First-principles data

compound, space group, case, functional, remark, result, expt.
Mg₂CdZn₃O₆, P3m1, "(101̄0) biaxial strain, ε = +1.6%", MACE-MPA-0 (machine-learned potential), -, V/N 10.7 Å³/atom, -
InSbS₃, Cmc2₁, "ε = +2.4% along [010], all other strain components zero", HSE06+D3(BJ), without LO-TO splitting, ω_max(Γ) 333 cm-1, -
YCuOSe, P4/nmm, 7.5 GPa, N12, -, computed E_g^dir 1.751 eV, "YCuOSe (tetragonal layered LaCuOS-type, P4/nmm) at ambient pressure: band gap = 2.58 eV (powder, diffuse reflectance)"
Co₂N, Pnnm, -, r2SCAN meta-GGA, -, ΔH_f 0.19 eV per atom, -
ordered Ge₀.₂₅Si₀.₇₅, P3m1, "(0001) biaxial strain, ε = -1.2%", ωB97X, -, computed E_g^dir 5.953 eV, -
AgLaPtAu, R3m, -, GGA-PBEsol, -, Debye temperature from elastic constants 181.0 K, -
ZrSiO₄, I4̄m2, -, r2SCAN meta-GGA, -, V/N 11.4 Å³/atom, ZrSiO4 (I41/amd): volume = 10.90 Å³/atom (diffraction)
RbNaAuBi, Ama2, -, PET-OMAD-S (machine-learned potential), -, ΔH_f -0.32 eV per atom, -